Calculated properties

cadmium metastannate (space group R-3, no. 148) (external pressure of 10 GPa) was studied in QSGW, where its calculated band gap equals 4.08 eV. As measured, CdSnO3 (ilmenite, R-3) at ambient pressure has a band gap of 3.07 eV.
Cs2CaZn2S4 (space group C2/m) was studied in HSE (remark: without LO-TO splitting), where its highest phonon wavenumber at q = 0 (without LO–TO splitting) equals 317 cm⁻¹.
Mo₂Fe₃Ni₄ (space group C2/m, no. 12) was studied in GGA-PBEsol, where its calculated density equals 9.595 g/cm3, its nearest-neighbor distance averaged over all atoms equals 2.478 Å, its length of lattice vector a equals 8.162 Å, its lattice constant b equals 3.560 Å, its cell length c equals 7.580 Å and its β (conventional cell) equals 111.0 °.
Within BEEF-vdW, Ag4Al5 (space group P-1) is found to have a density of states within about 0.2 eV of the Fermi energy of 0.312 states/eV per atom.
Within r²SCAN, ZnZrPd2 (space group P63/mmc) is found to have a calculated density of 9.056 g/cm3, a nearest-neighbor distance averaged over all atoms of 2.644 Å, a length of lattice vector a of 4.279 Å, a cell length c of 8.544 Å and a ⟨d_NN⟩ (Zn site, 6-fold coordination) of 2.582 Å.
Within GGA-PBEsol, CaPdGa (space group P2₁/c, no. 14) is found to have a bulk modulus K of 64 GPa.
SbN₉ (space group R-3, no. 148) (external pressure of 0.5 GPa) was studied in HSE12s, where its calculated minimum direct band gap equals 3.822 eV and its median optical transition energy equals 6.796 eV.
Within LDA+U, GdCo₂Ge₂ (space group I4/mmm, no. 139) is found to have a magnetic moment per atom of 0.00 μB/atom.
LaBi₂O₄Cl (space group P4/mmm, no. 123) ((001)-plane biaxial strain: -0.5%) was studied in r²SCAN, where its lattice strain perpendicular to the (001) planes equals 0.373 %.
LuNi₂TaO₆ (space group R3, no. 146) was studied in HSE, where its elastic stiffness coefficient c33 equals 257.2 GPa, its elastic stiffness coefficient c44 equals 85.33 GPa, its largest local spin magnetic moment μ_spin equals 1.722 Bohr magnetons, its Poisson's ratio (Hill) equals 0.306, its isotropic aggregate V_P equals 5.806 km/s and its transverse elastic wave velocity in the polycrystal equals 3.070 km/s.
hafnium tritelluride (space group Cmcm, no. 63) was studied in DFT-LDA, where its calculated band gap equals 0.00 eV.
NaLiInSbS₄ (space group P2/m, no. 10) was studied in GGA-PBEsol, where its effective mass of electrons equals 0.43 m₀.
Within SCAN+rVV10, CaAgZnSi₂ (space group F222, no. 22) (ordered variant in F222) is found to have a density of states within about 0.4 eV of the Fermi energy of 0.197 states/eV per atom.
Ba2MnNiAs2N (space group P1) (spins parallel) was studied in GGA-PBEsol, where its magnetic moment per atom equals 0.22 μB/atom.
Within EAM (force field), AuNi₄ (space group Immm, no. 71) (remark: without LO-TO splitting) is found to have a highest phonon wavenumber at q = 0 (without LO–TO splitting) of 275 cm⁻¹.
Within rev-vdW-DF2, cyclododecasulfur (sulfur) ((010)-plane biaxial strain: +1.6%) is found to have a strain energy E_s of 0.595 meV atom⁻¹ and a half-trace of the in-plane stress tensor (compression negative) of 0.314 GPa.
2H-LiTaSe2 (space group P63/mmc) was studied in HSE06@PBE, where its calculated minimum direct band gap equals 1.964 eV.
Within r²SCAN, Au₃AgSn₃ (space group Cm, no. 8) is found to have a shortest Sn–neighbor distance in the first coordination shell of 2.719 Å and a longest Sn bond length in the first coordination shell of 3.217 Å.
Within GFN1-xTB (tight binding), In3Al3P5Sb (space group P3m1) is found to have a volume per atom of 24.2 A^3/atom.
Within TM, Ba₂BiI (space group P4/mmm, no. 123) is found to have a calculated band gap of 0.00 eV.
Within PBEsol+SOC, BaMn₂PSb (space group I4mm, no. 107) (spins antiparallel between neighbouring (110) planes) (remark: doubtful: the average over energy may be far from the value at the Fermi level itself, and can even change the other way) is found to have a density of states within about 0.4 eV of the Fermi energy of 0.833 states/eV per atom.
Within rev-vdW-DF2, NbSn₃Se₆Te₂ (space group P3m1, no. 156) is found to have a volume per atom of 25.8 A^3/atom.
Within HSE, NaCdPS4 (space group I-4) is found to have a calculated band gap of 3.95 eV.
Within GGA-PBEsol, TiAg (space group Imma, no. 74) is found to have an E_form of 0.12 eV per atom. As measured, TiAg (P4/nmm) has a formation enthalpy of -3.199 kJ/mol (powder, direct synthesis calorimetry).
Within HSE, ZrS2 (space group Fd-3m) is found to have a calculated band gap of 1.26 eV. Experiment gives ZrS2 (P-3m1) a band gap of 1.82 eV.
Within r²SCAN, lithium oxide (space group Pnma, no. 62) ([001] axis strained uniaxially by +1.5%) is found to have a volume per atom of 7.6 A^3/atom. When unstrained Li2O (Fm-3m) is measured, the volume is 8.22 Å³/atom (diffraction).
Within r²SCAN-L, CaSe₂ (space group C2/c, no. 15) is found to have a calculated band gap of 0.62 eV.
Hg4Zn3Te7 (space group R3m) (R3m order with 43% unlike pairs) was studied in GGA-PBEsol, where its calculated band gap equals 0.00 eV.
Zr₄PtCu (space group I422, no. 97) was studied in BEEF-vdW, where its volume per atom equals 20.0 A^3/atom.
VReFe₄ (space group F-43m, no. 216) was studied in SevenNet-0 (machine-learned potential), where its E_form equals -0.20 eV per atom.
Within MACE-MPA-0 (machine-learned potential), LaSiO (space group R-3m, no. 166) is found to have an E_form of -2.18 eV per atom.
COTe (space group R3m, no. 160) was studied in optB88-vdW, where its effective mass of electrons equals 1.01 m₀.